{"compound": "ordered Cs0.5RbK0.5S", "space_group": "P-4m2, No. 115", "method": "BLYP", "volume [Å³/atom]": 42.8}
{"compound": "C11b MoGe2", "system": "strained +1.5% in shear between [001] and [100]", "method": "r2SCAN", "mean distance to the nearest neighbour [Å]": 2.660, "shortest distance from Ge to its first shell of neighbours [Å]": 2.648, "longest distance from Ge to its first shell of neighbours [Å]": 2.772}
{"compound": "ordered CdAs0.25P1.75", "space_group": "P2, No. 3", "method": "PBEsol", "remark": "doubtful", "hole mass (harmonic mean over directions) [m_e]": 0.634}
{"compound": "CsCu2BiCl6", "space_group": "R-3, No. 148", "system": "uniaxial [0001] strain of -3%", "method": "r2SCAN+D4", "remark": "without LO-TO splitting", "highest zone-center phonon frequency [cm-1]": 276}
{"compound": "ordered Ga0.2Al0.8Sb", "space_group": "I-4, No. 82", "method": "r2SCAN", "volume [Å³/atom]": 29.3}
{"compound": "SrNiCuGa", "space_group": "R3m", "method": "HSE06", "calculated band gap [eV]": 0.00}
{"compound": "PdAu2Zn2", "space_group": "R-3m, No. 166", "system": "under 6 GPa pressure", "method": "SevenNet-0 (machine-learned potential)", "lowest optical phonon at the zone centre (negative if imaginary) [cm⁻¹]": 72.74}
{"compound": "Cs2MgPbS4", "space_group": "I-42m, No. 121", "method": "PBEsol+D3", "elastic constant C13 [GPa]": 8.61, "elastic constant C33 [GPa]": 87.85, "elastic constant C44 [GPa]": 10.49, "Poisson's ratio (Hill average)": 0.279, "longitudinal speed of sound in a polycrystal [km/s]": 3.087, "transverse speed of sound in a polycrystal [km/s]": 1.710}
{"compound": "ScMnFe4", "space_group": "F-43m, No. 216", "method": "PBEsol", "density of states within about 0.4 eV of the Fermi level [states/eV per atom]": 1.039, "spin polarisation near the Fermi level [%]": 29.26, "shear modulus (Hill average) [GPa]": 84.72, "Young's modulus (Hill average) [GPa]": 218.6, "elastic constant C11 [GPa]": 266.8, "elastic constant C12 [GPa]": 127.0}
{"compound": "Sr3BAsO3", "space_group": "P63/mmc", "method": "r2SCAN", "density [g/cm³]": 4.193, "mean distance to the nearest neighbour [Å]": 2.059, "lattice constant a [Å]": 5.282, "lattice constant c [Å]": 13.00, "mean distance from the Sr site to its first shell of neighbours [Å]": 2.588}
{"compound": "TiSn", "space_group": "P6_3/mmc, No. 194", "system": "cell parameters taken from TiGe", "method": "r2SCAN", "lowest optical phonon at the zone centre (negative if imaginary) [cm⁻¹]": 162.2}
{"compound": "KAgPo", "space_group": "P4/nmm, No. 129", "method": "HSE06", "volume [Å³/atom]": 33.2}
{"compound": "Ca3Sc4O9", "space_group": "R3, No. 146", "method": "r2SCAN", "formation energy [eV/atom]": -3.56}
{"compound": "Ga3PAsSb", "space_group": "C2221", "method": "PBEsol", "volume [Å³/atom]": 23.5}
{"compound": "Ni2PtCo", "space_group": "P4/mmm, No. 123", "method": "optB88-vdW", "density of states within about 0.2 eV of the Fermi level [states/eV per atom]": 1.472, "mean Fermi velocity [10⁵ m/s]": 2.534, "spin polarisation near the Fermi level [%]": -71.78, "largest spin moment on one atom [μB]": 1.799}
{"compound": "L12 Ag3In", "system": "uniaxial [111] strain of -1%", "method": "PBEsol", "remark": "doubtful: the k-mesh, or the interpolation on it, may be too coarse", "energy relative to the unstrained cell [meV/atom]": 0.036, "uniaxial stress, positive in tension [GPa]": -0.497}
{"compound": "cubic Hf3N4", "space_group": "I-43d, No. 220", "system": "uniaxial [110] strain of +1.5%", "measured": "unstrained Hf3N4 (I-43d): volume 10.75 Å³/atom (diffraction)", "method": "HISS", "volume [Å³/atom]": 10.7}
{"compound": "Br3F", "space_group": "Cmc21", "system": "at 4 GPa", "method": "DD-r2SCANH", "calculated smallest direct gap [eV]": 3.317}
{"compound": "InB3P2Sb2", "space_group": "C2, No. 5", "method": "r2SCAN", "volume [Å³/atom]": 17.8}
{"compound": "baddeleyite-type NbNO", "space_group": "P21/c", "system": "+0.5% biaxial strain in the (010) plane", "measured": "unstrained NbNO (P21/c): volume 10.65 Å³/atom (diffraction)", "method": "AM05", "volume [Å³/atom]": 10.6}
{"compound": "BaIrRhB2", "space_group": "F222, No. 22", "method": "PBEsol", "remark": "doubtful: it relaxed to a cell whose proportions differ from the given one's by over 8%", "volume [Å³/atom]": 17.1}
{"compound": "rock-salt PbSe", "system": "strained +5.4% in shear between [001] and [110]", "measured": "unstrained PbSe (halite, Fm-3m): band gap 0.27 eV", "method": "HSE06", "calculated band gap [eV]": 0.40}
{"compound": "ordered Al2As0.5Sb0.5Bi", "space_group": "P2/m, No. 10", "system": "under 2 GPa pressure", "method": "PBEsol", "longest distance from Al to its first shell of neighbours [Å]": 3.014, "change in volume [%]": -2.876}
{"compound": "C3BrN", "space_group": "P2_1/m, No. 11", "method": "r2SCAN+rVV10+SOC", "calculated smallest direct gap [eV]": 3.796}